First-principles data

With PBEsol, we obtain for HfZr3O8 in #121 a volume per atom of 11.0 Å3/atom.

Calculations on vacancy-ordered double perovskite cesium tin(IV) iodide with PBEsol yield a volume per atom of 42.9 Å3/atom. In the lab, Cs2SnI6 (Fm-3m) shows a volume of 43.67 Å³/atom (293 K, diffraction).

Calculations on fluorite-type MgF2 in Fm-3m with vdW-DF-cx yield a volume per atom of 10.4 Å3/atom. In experiments on MgF2 (P42/mnm), the volume is 10.87 Å³/atom (diffraction).

With MACE-MPA-0 (machine-learned potential), we obtain for InGaAl2P2N2 in #6 a volume per atom of 16.2 Å3/atom.

Calculations on TaSn3Se8 in #12 with rev-vdW-DF2 yield a volume per atom of 26.0 Å3/atom.

With PBE, we obtain for BST50 in #38 a volume per atom of 12.9 Å3/atom.

With PET-MAD-S 1.6 (machine-learned potential), we obtain for Pd2GeSi in #123 a volume per atom of 15.2 Å3/atom.

With MACE-MPA-0 (machine-learned potential), we obtain for PbBaTi2O6 in #123 a volume per atom of 12.8 Å3/atom.

Calculations on silica in #33 with SevenNet-l3i5 (machine-learned potential) yield a volume per atom of 15.6 Å3/atom. Experimentally, SiO2 (P3221) has a volume of 12.58 Å³/atom (298 K, diffraction).

Calculations on Li2ScNbS4 in #10 with PET-OMAD-S (machine-learned potential) yield a volume per atom of 16.4 Å3/atom.

Calculations on Nb3AsP2 in Cm with MACE-MPA-0 (machine-learned potential) yield a volume per atom of 16.2 Å3/atom.

With r2SCAN, we obtain for vacancy-ordered double perovskite cesium platinum iodide a volume per atom of 43.0 Å3/atom. Experimentally, it has a volume of 40.73 Å³/atom (diffraction).

With PBEsol, we obtain for half-Heusler ZrCoSb in F-43m a volume per atom of 18.2 Å3/atom.

Calculations on hafnium trisulfide in #11 with PET-OMat-S+D3(BJ) (machine-learned potential) yield a volume per atom of 19.8 Å3/atom.

Calculations on YIn3O6 in #6 with SevenNet-0 (machine-learned potential) yield a volume per atom of 13.0 Å3/atom.

Calculations on GeSb2Se2Te2 in #160 with optB86b-vdW yield a volume per atom of 28.4 Å3/atom.

Calculations on Cs3CuO in P63/mmc with MACE-MPA-0 (machine-learned potential) yield a volume per atom of 39.5 Å3/atom.

With RPBE, we obtain for Be3ZnSSe3 in R3m a volume per atom of 18.4 Å3/atom.

Calculations on FeNiB2 in #11 with PBEsol yield a volume per atom of 7.7 Å3/atom.

With PET-OMat-S (machine-learned potential), we obtain for Al5GaP6 in #157 a volume per atom of 20.9 Å3/atom.

With SevenNet-l3i5 (machine-learned potential), we obtain for HfZrSi2O8 in #119 a volume per atom of 11.2 Å3/atom.

Calculations on zinc telluride in #181 with bond-order (force field) (remark: doubtful: it relaxed to a cell whose proportions differ from the given one's by over 8%) yield a volume per atom of 24.6 Å3/atom. As measured, ZnTe (F-43m) has a volume of 28.22 Å³/atom (diffraction).

With SevenNet-l3i5+D3(BJ) (machine-learned potential), we obtain for Ca2Ti2MnO8 in #12 a volume per atom of 12.1 Å3/atom.

With PET-MAD-S 1.6 (machine-learned potential), we obtain for TaNbP2 in #7 a volume per atom of 15.9 Å3/atom.